Calculated properties

HfSiC2 (R3m) ([1-100] axis strained uniaxially by +1.5%) was studied in GW (G₀W₀@PBE), where its calculated bandgap energy equals 1.63 eV. Within HSEsol, AlIn5N6 (R3) is found to have a calculated bandgap energy of 1.13 eV. Within revPBE, Al2PAs (R3m) is found to have a calculated bandgap energy of 1.43 eV. SnInAu2Sb2 (R3m) ([0001] axis strained uniaxially by +0.75%) was studied in PBE, where its calculated bandgap energy equals 0.00 eV. Within PBE, TiNiSi (F-43m) is found to have a calculated bandgap energy of 0.73 eV. Experiment gives VCrO4 (Cmcm) a band gap of 2.62 eV (orthorhombic VCrO4-type (phase III), powder, 300 K, optical absorption). orthorhombic VCrO4 was studied in HSEsol, where its calculated bandgap energy equals 3.02 eV. In the lab, unstrained TlBr (CsCl type, Pm-3m) shows a band gap of 2.68 eV (indirect). rock-salt TlBr (lattice fixed to that of TlCl) was studied in HSE06@PBE, where its calculated bandgap energy equals 2.47 eV. Within HSE06@PBE, CsRbMgSe2 (P-4m2) is found to have a calculated bandgap energy of 2.29 eV. In3AgO2 (R-3m) was studied in LDA, where its calculated bandgap energy equals 0.00 eV. Within revPBE, BaSnTe2 (R-3m) (on the lattice of BaHgTe2) is found to have a calculated bandgap energy of 1.28 eV. Within PBEsol, Hg2SSe (Cm) ((001) biaxial strain, ε∥ = +2.4%, ε⊥ = 0) is found to have a calculated bandgap energy of 0.00 eV. BiGaO3 (C2/m) (+1.6% uniaxial strain along [001]) was studied in SCAN, where its calculated bandgap energy equals 2.01 eV. As measured, ZnTe (P63mc) has a band gap of 2.3 eV (nanostructure, micro-photoluminescence of single nanowires at room temperature). Within GW (G₀W₀@PBE), wurtzite ZnTe (P6_3mc) is found to have a calculated bandgap energy of 2.08 eV. Al5GaP6 (P31m) (+1.6% biaxial strain in the (0001) plane, other dimensions held) was studied in PBE, where its calculated bandgap energy equals 1.72 eV. Within WC, a 2D sheet of Ga2SeS is found to have a calculated bandgap energy of 1.96 eV. Within rev-vdW-DF2, GeSiO3 (R-3) is found to have a calculated bandgap energy of 2.83 eV. Within GW (G₀W₀@PBE), BiCuO2 (P3m1) (P = 8 GPa) is found to have a calculated bandgap energy of 1.49 eV. When GaN (wurtzite, P63mc) is measured, the band gap is 3.3 eV. rock-salt GaN (Fm-3m) was studied in HSE06, where its calculated bandgap energy equals 1.63 eV. Within r2SCAN, Pt2Al (P63/mmc) is found to have a calculated bandgap energy of 0.00 eV. Within r2SCAN+rVV10, MgP2H8 (P-3m1) is found to have a calculated bandgap energy of 0.00 eV. A 2D sheet of InSe was studied in WC, where its calculated bandgap energy equals 1.73 eV. Within HSE06, PbCl2-type ThS2 (Pnma) is found to have a calculated bandgap energy of 1.86 eV. Within PBE, Zr3HfO8 (P1) ((001) biaxial strain, ε∥ = -4.5%, ε⊥ = 0) is found to have a calculated bandgap energy of 4.17 eV. Cs2NaInF6 (Fm-3m) was studied in PBE0, where its calculated bandgap energy equals 8.60 eV. Mo2NbHf2C5 (I4/mmm) (lattice fixed to that of Ta2NbMo2C5) was studied in PBE, where its calculated bandgap energy equals 0.00 eV. Al3BN4 (P3m1) (at 6 GPa) was studied in LDA, where its calculated bandgap energy equals 4.56 eV. PbAgLiN2 (P-4m2) was studied in HSE06, where its calculated bandgap energy equals 0.00 eV. A 2D sheet of WS2 was studied in r2SCAN, where its calculated bandgap energy equals 1.88 eV. Within PBEsol, SnSi3CGe3 (Cm) (+1% uniaxial strain along [100]) (remark: doubtful: the gap is so narrow that the bands may be crossed or inverted) is found to have a calculated bandgap energy of 0.06 eV. Within PBEsol, PbCdF4 (R-3m) is found to have a calculated bandgap energy of 3.13 eV. CrAuTe2 (P-3m1) was studied in RPBE (remark: not the ground state), where its calculated bandgap energy equals 0.00 eV. Within HSE06, half-Heusler PtHfGe is found to have a calculated bandgap energy of 1.55 eV.